Q: What does r2SCAN+D3(BJ) give for arsenic(III) telluride (As2Te3) [No. 12]?
A: The bulk modulus is 35 GPa.
Measurements on As2Te3 (R-3m) find a bulk modulus of 37 GPa (295 K, synchrotron powder XRD in a diamond anvil cell).

Q: What does r2SCAN give for chalcopyrite ZnSiP2 [I-42d]?
A: The bulk modulus is 94 GPa.
Experiment gives ZnSiP2 (I-42d) a bulk modulus of 97.5 GPa (powder).

Q: What does r2SCAN give for CoRu3Ni4Si4 [Pm]?
A: The bulk modulus is 250 GPa.

Q: What does rVV10 give for In2SeS [No. 186]?
A: The bulk modulus is 30 GPa.

Q: What does HISS give for MnIn [No. 123] (remark: doubtful)?
A: The bulk modulus is 59 GPa.

Task: estimate the PET-OMat-S (machine-learned potential) result for SrMg2PtSi [No. 107].
Answer: bulk modulus 57 GPa

Task: estimate the PET-OMat-S (machine-learned potential) result for Ni6AuAg3In2 [No. 156].
Answer: bulk modulus 109 GPa

Task: estimate the PBEsol result for K2MnH6 [Fm-3m].
Answer: bulk modulus 16 GPa